{"compound": "tetragonal Ba2HfPbO6 (barium hafnium lead oxide)", "space_group": "P4/mmm, No. 123", "method": "PBE", "bulk modulus [GPa]": 127}
{"compound": "3C-carborundum", "system": "+4.5% (001) biaxial strain", "lab value": "unstrained SiC (3C, F-43m): static permittivity 10", "method": "PBEsol", "ε_s": 10.9}
{"compound": "CoFe2Ni", "space_group": "Cmmm", "method": "PBEsol", "density of electronic states g(E) within roughly 0.2 eV on either side of the Fermi level [states/eV per atom]": 0.929, "Fermi-surface average of v_F [10⁵ m/s]": 2.905, "DOS spin polarization near E_F [%]": -53.51, "max. atomic spin moment m_s [Bohr magnetons]": 2.585}
{"compound": "WMn", "space_group": "Cmmm", "method": "r2SCAN", "net spin moment [Bohr magnetons per atom]": 0.81}
{"compound": "SrCaSn2O6", "space_group": "P4/mmm", "method": "PBE0@PBE", "calculated E_g [eV]": 4.12}
{"compound": "ordered WS0.5Se1.5", "system": "2D form, in-plane uniaxial ε = +1.6%, ⊥ shortest lattice translation, other dimensions kept constant", "method": "r2SCAN", "electron effective mass m* [mₑ]": 0.31}
{"compound": "tetragonal CaF4Ge", "space_group": "P4/nmm, No. 129", "method": "HSE06@PBE", "calculated E_g [eV]": 5.32}
{"compound": "orthorhombic ordered Hf0.25Zr0.75O2", "space_group": "Amm2, No. 38", "system": "uniaxial strain ∥ [001]: -1.5%", "method": "PBE", "lattice parameter a [Å]": 3.620, "unit-cell edge length b [Å]": 7.237, "c-axis lattice parameter [Å]": 10.38, "theoretical density [g/cm3]": 7.085, "average nearest-neighbour interatomic distance [Å]": 2.080, "shortest Hf–neighbor distance in the first coordination shell [Å]": 2.071}
{"compound": "Zn3InScO6", "space_group": "R3m", "method": "MACE-MPA-0 (machine-learned potential)", "bulk modulus [GPa]": 129}
{"compound": "Nb3WO8", "space_group": "Immm", "system": "-1.5% uniaxial strain along [010]", "method": "PBEsol", "lattice parameter a [Å]": 5.708, "unit-cell edge length b [Å]": 6.862, "c-axis lattice parameter [Å]": 6.978, "theoretical density [g/cm3]": 7.175, "average nearest-neighbour interatomic distance [Å]": 1.989, "shortest Nb–neighbor distance in the first coordination shell [Å]": 1.975}
{"compound": "Sn3SSe5", "system": "sheet", "method": "PBE", "remark": "doubtful", "ionization potential [eV]": 6.18}
{"compound": "Sr2RuSnO6", "space_group": "C2/m", "system": "+2% biaxial strain in the (100) plane", "method": "PBE", "calculated E_g [eV]": 0.00}
{"compound": "Si2GeO6", "space_group": "C2", "method": "PBE", "shortest O–neighbor distance in the first coordination shell [Å]": 1.627, "d_max from O to its first coordination shell [Å]": 1.756}
{"compound": "orthorhombic GeO8Zr3", "space_group": "Pmmm, No. 47", "method": "r2SCAN+rVV10", "harmonic mean of the directional hole effective masses [mₑ]": 2.110}
{"compound": "orthorhombic BrCsGeI2", "space_group": "Fmmm, No. 69", "method": "LDA", "remark": "doubtful: it includes the strain energy of another functional's geometry", "energy relative to the Pmmm ordering [meV/atom]": 13.46}
{"compound": "trigonal ordered CdSe0.5Te0.5", "space_group": "P3m1, No. 156", "system": "+2.4% (0001) biaxial strain", "method": "PBE+D3(BJ)", "energy difference ΔE with respect to the unstrained lattice [meV/atom]": 7.823, "half-trace of the in-plane stress tensor (compression negative) [GPa]": 1.619}
{"compound": "tetragonal ordered ZnS0.5Se0.5", "space_group": "P-4m2, No. 115", "system": "+2% (001) biaxial strain", "method": "Stillinger-Weber (force field)", "energy difference ΔE with respect to the unstrained lattice [meV/atom]": 5.303, "half-trace of the in-plane stress tensor (compression negative) [GPa]": 1.960}
{"compound": "tetragonal Ag2KPS4", "space_group": "I-42m, No. 121", "lab value": "optical gap 2.92 eV (at an unstated temperature, from a Tauc plot)", "method": "LDA", "calculated E_g [eV]": 1.10}
{"compound": "SSeTi", "system": "2D form, in the unit cell of ZrSSe", "method": "r2SCAN", "ionization potential [eV]": 6.10}
{"compound": "tetragonal Gd2Au2Pb intermetallic", "space_group": "P4/mbm, No. 127", "method": "PBE+U", "max. atomic spin moment m_s [Bohr magnetons]": 6.940}
{"compound": "rhombohedral SnPb3Si (tin lead silicide)", "space_group": "R3m, No. 160", "method": "PET-MAD-S 1.6 (machine-learned potential)", "lowest optical-branch frequency at the BZ center (negative for an imaginary mode) [cm⁻¹]": 17.49}
{"compound": "Al4SbAs3", "space_group": "P-43m", "method": "r2SCAN+D3(BJ)", "V/N [Å³ per atom]": 24.1}
{"compound": "tetragonal Ta5Fe4Si4 (tantalum iron silicide)", "space_group": "I4/m, No. 87", "method": "PBE", "net spin moment [Bohr magnetons per atom]": 0.00}
{"compound": "tetragonal Ba2ZrTiO6 (barium zirconium titanium oxide)", "space_group": "P4/mmm, No. 123", "system": "uniaxial strain ∥ [110]: +1.2%", "method": "PBEsol", "calculated lowest direct band-gap energy E_dir [eV]": 1.929}